Computed values

ordered CuGa₀.₅Al₀.₅O₂ (space group P-3m1) was studied in LDA+U, where its atomic volume equals 10.1 Å³ per atom.
ordered Ge₀.₅Si₀.₅O₂ (space group Cmmm) was studied in DFT (LDA), where its calculated band gap E_g equals 3.01 eV.
Within DFT-PBEsol, GaBP₂ (space group P3m1) (+1% biaxial strain in the (0001) plane) (remark: without LO-TO splitting) is found to have a highest Γ-point phonon frequency of 704 1/cm.
Within DFT-PBEsol, SnPbO₃ (space group Amm2) (-1.2% biaxial strain in the (001) plane) is found to have a calculated band gap E_g of 1.25 eV. Experimentally, unstrained SnPbO3 (Fd-3m) has a band gap of 2.8 eV (powder, UV-vis diffuse reflectance).
Na2Ti3Cl8 (space group R-3m) was studied in DFT-PBE, where its electronic density of states near the Fermi level (within about 0.4 eV) equals 0.570 states/eV per atom, its degree of spin polarisation around E_F equals 94.46 % and its maximum local spin moment equals 1.472 Bohr magnetons.
Within rev-vdW-DF2, ZrSi₂C₂Sn (space group P3m1) is found to have an electronic density of states near the Fermi level (within about 0.2 eV) of 0.344 states/eV per atom.
AuBe (space group R-3m) was studied in DFT-PBE (remark: doubtful), where its isotropic shear modulus μ (Hill approximation) equals 62.86 GPa and its Hill-averaged Young's modulus equals 173.8 GPa.
Co₃Cu₃Sn₂ (space group Pmm2) was studied in DFT-PBEsol, where its lattice constant a equals 4.239 Å, its b-axis length equals 5.316 Å, its lattice constant c equals 4.594 Å, its density ρ equals 9.700 g/cm³, its mean nearest-neighbor separation equals 2.531 Å and its d_min(Cu–first shell) equals 2.470 Å.